{"compound": "rutile HfO2", "system": "uniaxial strain ∥ [100]: +3.6%, transverse dimensions constant", "method": "GGA-PBE", "calculated direct band gap [eV]": 3.935, "experiment": "unstrained HfO2 (monoclinic, P21/c): smallest direct gap = 5.61 eV (powder, 300 K, diffuse reflectance)"}
{"compound": "SrCaTi2O6", "space_group": "I-42m", "system": "applied [100]–[001] shear of +3%", "method": "B3LYP", "calculated direct band gap [eV]": 4.157}
{"compound": "InGaAlP3", "space_group": "P3m1", "system": "lattice parameters set to InGaAlAs3 values", "method": "PBE+D3", "calculated direct band gap [eV]": 0.395}
{"compound": "gamma-GaSe", "system": "(0001) plane strained biaxially by +3%, remaining dimensions unchanged", "method": "TASK", "calculated direct band gap [eV]": 1.434, "experiment": "unstrained GaSe (R3m): band gap = 2.01 eV (295 K, photoluminescence peak)"}
{"compound": "ordered Zr0.25Ti0.75O2", "space_group": "P-4m2", "system": "-1.2% (110) biaxial strain", "method": "GW (G₀W₀@PBEsol)", "calculated direct band gap [eV]": 3.845}
{"compound": "ordered W0.25Mo0.75S2", "space_group": "P-6m2", "system": "uniaxial strain ε = +0.75% along [11-20]", "method": "GFN1-xTB (tight binding)", "remark": "doubtful: it relaxed to a cell whose proportions differ from the given one's by over 8%", "calculated direct band gap [eV]": 0.856}
{"compound": "In4S3Se3", "space_group": "P2/m", "system": "+1.5% biaxial strain in the (001) plane", "method": "r2SCAN+D3(BJ)", "calculated direct band gap [eV]": 0.620}
{"compound": "AgCu3OS", "space_group": "R3m", "method": "DFT-LDA", "calculated direct band gap [eV]": 1.004}
{"compound": "cubic Na3SbS4", "system": "uniaxial strain ε = +2% along [111]", "method": "GLLB-SC", "calculated direct band gap [eV]": 3.517}
{"compound": "cubic CsSnBr3", "space_group": "Pm-3m", "system": "+2.4% biaxial strain in the (001) plane, other dimensions held", "method": "PBE+D3(BJ)", "calculated direct band gap [eV]": 0.516}
{"compound": "BaSrTi2O6", "space_group": "P4mm", "system": "-1.6% (001) biaxial strain", "method": "PBE0+D3(BJ)-ATM", "calculated direct band gap [eV]": 4.174, "experiment": "BaSrTi2O6 (alloy, Pm-3m): smallest direct gap = 3.96 eV (film, optical transmittance)"}
{"compound": "ordered Sn0.25Si0.75O2", "space_group": "P2/m", "system": "uniaxial strain ε = +1.5% along [001]", "method": "HSE06@PBE", "calculated direct band gap [eV]": 4.910}
{"compound": "zinc-blende ZnS", "system": "applied [001]–[110] shear of +2.4%", "method": "PBE+D4", "calculated direct band gap [eV]": 2.042, "experiment": "unstrained ZnS (F-43m): band gap = 3.7 eV (295 K, optical transmission)"}
{"compound": "Ba2ZrTiO6", "space_group": "P4mm", "system": "lattice parameters set to Pb2ZrTiO6 values", "method": "RPBE", "calculated direct band gap [eV]": 2.361}
{"compound": "NaTaSO2", "space_group": "P4/mmm", "system": "+2% biaxial strain in the (110) plane, other dimensions held", "method": "GW (G₀W₀@PBE)", "calculated direct band gap [eV]": 2.329}
{"compound": "delafossite CuScO2", "space_group": "R-3m", "method": "GGA-PBEsol", "calculated direct band gap [eV]": 2.208, "experiment": "optical gap = 3.88 eV (3-layer polytype, powder, UV-vis absorption spectra)"}
{"compound": "cubic perovskite CsCaBr3", "space_group": "Pm-3m", "method": "GGA-PBE", "calculated direct band gap [eV]": 4.643}
{"compound": "ordered In0.5Al0.5P", "space_group": "P-4m2", "method": "HSE", "calculated direct band gap [eV]": 2.541, "experiment": "In0.5Al0.5P (alloy, F-43m): smallest direct gap = 2.61 eV (film, 6e+17 carriers per cm³, p-type cladding layer in laser structure, photoreflectance)"}
{"compound": "AuI", "space_group": "F-43m", "method": "HSE", "calculated direct band gap [eV]": 0.231}
{"compound": "ordered Hf0.5Zr0.5O2", "space_group": "P-4m2", "system": "uniaxial strain ε = -0.8% along [110]", "method": "TASK", "calculated direct band gap [eV]": 5.580}
{"compound": "4H-Si", "method": "PBE0", "calculated direct band gap [eV]": 2.798, "experiment": "Si (Fd-3m): smallest direct gap = 3.5 eV (298 K, at zone centre)"}
{"compound": "SrSe2", "space_group": "I4/mmm", "method": "PBEsol+D3(BJ)", "calculated direct band gap [eV]": 0.811}
{"compound": "ordered W0.75Mo0.25O2", "system": "two-dimensional structure", "method": "PW91", "calculated direct band gap [eV]": 1.803}
{"compound": "WMoTe4", "space_group": "P-6m2", "method": "PBE0@PBE", "calculated direct band gap [eV]": 2.041}
{"compound": "YScAl2O6", "space_group": "P-3m1", "method": "WC", "calculated direct band gap [eV]": 4.187}
{"compound": "In2PSb", "space_group": "P-4m2", "system": "on the lattice of In2AsSb", "method": "HSE", "calculated direct band gap [eV]": 0.261}
{"compound": "Pb2ZrTiO6", "space_group": "Pmm2", "method": "r2SCAN0", "calculated direct band gap [eV]": 4.753}
{"compound": "AlH3", "space_group": "Cmcm", "method": "HSE06@PBE", "calculated direct band gap [eV]": 4.341, "experiment": "AlH3 (R-3c): optical gap = 3.72 eV (powder, UV-vis diffuse reflectance absorption edge)"}
{"compound": "In2Al2PAs3", "space_group": "Cm", "system": "uniaxial strain ε = -1.6% along [010]", "method": "HSE06@PBE", "calculated direct band gap [eV]": 1.525}
{"compound": "Zn2HfGeO6", "space_group": "R3", "method": "GW (G₀W₀@PBE)", "calculated direct band gap [eV]": 4.805}
{"compound": "TiSiC2", "space_group": "P3m1", "system": "+1.5% (0001) biaxial strain", "method": "r2SCAN+rVV10", "calculated direct band gap [eV]": 1.245}
{"compound": "Zr3Se2S4", "space_group": "P-1", "system": "-0.5% (001) biaxial strain", "method": "HSE06@PBE", "calculated direct band gap [eV]": 2.115}